r²SCAN+D3(BJ) run on TiSnS2Se2 (space group Pm), at a pressure of 4 GPa finished: unit cell dimension a = 5.578 Å, cell parameter along the b axis = 3.550 Å, c-axis lattice parameter = 6.309 Å, density ρ = 5.166 g/cm3, average nearest-neighbor distance ⟨d_NN⟩ = 2.491 Å, minimum first-shell coordination distance d_min of Sn = 2.539 Å
r²SCAN run on GeSi6C (space group P3m1), +0.5% biaxial strain in the (0001) plane finished: unit cell dimension a = 3.692 Å, c-axis lattice parameter = 12.29 Å, density ρ = 2.898 g/cm3, average nearest-neighbor distance ⟨d_NN⟩ = 2.222 Å, minimum first-shell coordination distance d_min of Si = 2.200 Å, longest Si–X distance (X = first-shell neighbor) = 2.363 Å
r²SCAN+D3(BJ) run on ZrTe2 (space group R-3m), at a pressure of 4.5 GPa finished: unit cell dimension a = 3.852 Å, c-axis lattice parameter = 19.82 Å, density ρ = 6.777 g/cm3, average nearest-neighbor distance ⟨d_NN⟩ = 2.862 Å, minimum first-shell coordination distance d_min of Zr = 2.862 Å, longest Zr–X distance (X = first-shell neighbor) = 2.862 Å [lab value: ZrTe2 (P-3m1) at ambient pressure: density 6.38 g/cm³]
PBEsol run on RhSn2 (space group I4/mcm) finished: unit cell dimension a = 6.402 Å, c-axis lattice parameter = 5.673 Å, density ρ = 9.723 g/cm3, average nearest-neighbor distance ⟨d_NN⟩ = 2.786 Å [lab value: a = 6.398, c = 5.643 Å (CuAl2 type, quenched from above 500 C); RhSn2 (CoGe2 type): density 9.39 g/cm³ (low-temperature form)]
HSE06 run on MgAg2SnSe4 (space group I-42m) finished: unit cell dimension a = 5.952 Å, c-axis lattice parameter = 12.48 Å, density ρ = 5.068 g/cm3, average nearest-neighbor distance ⟨d_NN⟩ = 2.586 Å, minimum first-shell coordination distance d_min of Mg = 2.608 Å, longest Mg–X distance (X = first-shell neighbor) = 2.608 Å
HSE06+D3 run on InSiS3 (space group P-31m) finished: unit cell dimension a = 6.188 Å, c-axis lattice parameter = 6.693 Å, density ρ = 3.578 g/cm3, average nearest-neighbor distance ⟨d_NN⟩ = 2.235 Å, minimum first-shell coordination distance d_min of In = 2.659 Å, longest In–X distance (X = first-shell neighbor) = 2.659 Å
r²SCAN run on CdInPSe (space group R3m), -3% uniaxial strain along [0001] finished: unit cell dimension a = 4.265 Å, c-axis lattice parameter = 20.43 Å, density ρ = 5.219 g/cm3, average nearest-neighbor distance ⟨d_NN⟩ = 2.554 Å, minimum first-shell coordination distance d_min of P = 2.516 Å, longest P–X distance (X = first-shell neighbor) = 2.557 Å
PBEsol run on Ca5NbO6 (space group C2/m), -1.2% [100] uniaxial strain finished: unit cell dimension a = 5.655 Å, cell parameter along the b axis = 9.927 Å, c-axis lattice parameter = 5.737 Å, density ρ = 4.257 g/cm3, average nearest-neighbor distance ⟨d_NN⟩ = 2.268 Å, minimum first-shell coordination distance d_min of Ca = 2.322 Å
r²SCAN run on Ca2Zn (space group I4/mcm) (remark: doubtful: the k-mesh, or the interpolation on it, may be too coarse) finished: unit cell dimension a = 7.470 Å, c-axis lattice parameter = 6.668 Å
r²SCAN run on LiIrTe2 (space group P-3m1) finished: unit cell dimension a = 4.105 Å, c-axis lattice parameter = 6.036 Å, density ρ = 8.563 g/cm3, average nearest-neighbor distance ⟨d_NN⟩ = 2.757 Å, minimum first-shell coordination distance d_min of Li = 2.934 Å, longest Li–X distance (X = first-shell neighbor) = 3.018 Å
r²SCAN run on Ti6PtSn2 (space group P-62m) finished: unit cell dimension a = 7.559 Å, c-axis lattice parameter = 3.291 Å, density ρ = 7.340 g/cm3, average nearest-neighbor distance ⟨d_NN⟩ = 2.718 Å
r²SCAN run on Ga2Al3O8 (space group C2/m), ε_biax = -1% in the (010) plane finished: unit cell dimension a = 9.631 Å, cell parameter along the b axis = 5.748 Å, c-axis lattice parameter = 4.847 Å, density ρ = 4.643 g/cm3, average nearest-neighbor distance ⟨d_NN⟩ = 1.849 Å, minimum first-shell coordination distance d_min of Al = 1.864 Å
HSE06 run on Cd3Zn2Se2Te3 (space group Imm2) finished: unit cell dimension a = 4.382 Å, cell parameter along the b axis = 4.400 Å, c-axis lattice parameter = 31.20 Å, density ρ = 5.570 g/cm3, average nearest-neighbor distance ⟨d_NN⟩ = 2.670 Å, minimum first-shell coordination distance d_min of Te = 2.660 Å
r²SCAN run on Ag2Na3H5 (space group C2/m) (remark: doubtful: two programs disagree under PBEsol) finished: unit cell dimension a = 10.97 Å, c-axis lattice parameter = 9.801 Å
r²SCAN run on TiPt4Al (space group Cmmm), ε_biax = +3% in the (001) plane finished: unit cell dimension a = 4.178 Å, cell parameter along the b axis = 11.52 Å, c-axis lattice parameter = 3.818 Å, density ρ = 15.45 g/cm3, average nearest-neighbor distance ⟨d_NN⟩ = 2.593 Å, minimum first-shell coordination distance d_min of Pt = 2.569 Å
r²SCAN run on CuBC4N4 (space group P-43m), ε_biax = +1.2% in the (111) plane finished: unit cell dimension a = 5.397 Å, density ρ = 1.886 g/cm3, average nearest-neighbor distance ⟨d_NN⟩ = 1.274 Å, minimum first-shell coordination distance d_min of B = 1.585 Å, longest B–X distance (X = first-shell neighbor) = 1.587 Å, out-of-plane strain normal to (111) = -1.779 % [lab value: unstrained CuBC4N4 (P-43m): density 1.849 g/cm³ (from X-ray cell); unstrained CuBC4N4 (P-43m): a = 5.431 Å (X-ray diffraction)]
r²SCAN run on Mg4ZnCdS6 (space group C2/m), at 15 GPa finished: unit cell dimension a = 18.32 Å, cell parameter along the b axis = 3.533 Å, c-axis lattice parameter = 6.132 Å, density ρ = 4.149 g/cm3, average nearest-neighbor distance ⟨d_NN⟩ = 2.482 Å, minimum first-shell coordination distance d_min of Zn = 2.469 Å
rVV10 run on TlSnCl3 (space group R-3) finished: unit cell dimension a = 8.051 Å, c-axis lattice parameter = 16.92 Å, density ρ = 4.505 g/cm3, average nearest-neighbor distance ⟨d_NN⟩ = 2.792 Å
HSE06 run on Al3Ga2Sb2As3 (space group Cm), ε_biax = +0.5% in the (001) plane finished: unit cell dimension a = 13.84 Å, cell parameter along the b axis = 4.175 Å, c-axis lattice parameter = 10.15 Å, density ρ = 4.501 g/cm3, average nearest-neighbor distance ⟨d_NN⟩ = 2.504 Å, minimum first-shell coordination distance d_min of Ga = 2.465 Å
r²SCAN run on MgMnPt2 (space group Pmmm) finished: unit cell dimension a = 3.516 Å, cell parameter along the b axis = 4.153 Å, c-axis lattice parameter = 4.154 Å, density ρ = 12.85 g/cm3, average nearest-neighbor distance ⟨d_NN⟩ = 2.721 Å, minimum first-shell coordination distance d_min of Pt = 2.721 Å
r²SCAN run on Nowotny–Juza LiZnP finished: unit cell dimension a = 5.703 Å, density ρ = 3.700 g/cm3, average nearest-neighbor distance ⟨d_NN⟩ = 2.469 Å, minimum first-shell coordination distance d_min of Li = 2.469 Å, longest Li–X distance (X = first-shell neighbor) = 2.469 Å [lab value: a = 5.756 Å (powder)]
r²SCAN run on ZnGeP2 (space group P-4m2), +3% biaxial strain in the (001) plane finished: unit cell dimension a = 3.920 Å, c-axis lattice parameter = 5.336 Å, density ρ = 4.050 g/cm3, average nearest-neighbor distance ⟨d_NN⟩ = 2.363 Å, minimum first-shell coordination distance d_min of P = 2.355 Å, longest P–X distance (X = first-shell neighbor) = 2.387 Å [lab value: unstrained ZnGeP2 (chalcopyrite, I-42d): density 4.17 g/cm³]
PBEsol run on FrPtF6 (space group R-3m) (remark: doubtful) finished: unit cell dimension a = 5.773 Å, c-axis lattice parameter = 16.07 Å
r²SCAN run on RbAlBr6 (space group P1) finished: unit cell dimension a = 6.398 Å, cell parameter along the b axis = 6.846 Å, c-axis lattice parameter = 7.439 Å, density ρ = 3.116 g/cm3, average nearest-neighbor distance ⟨d_NN⟩ = 2.491 Å, avg. NN distance (Br) = 2.348 Å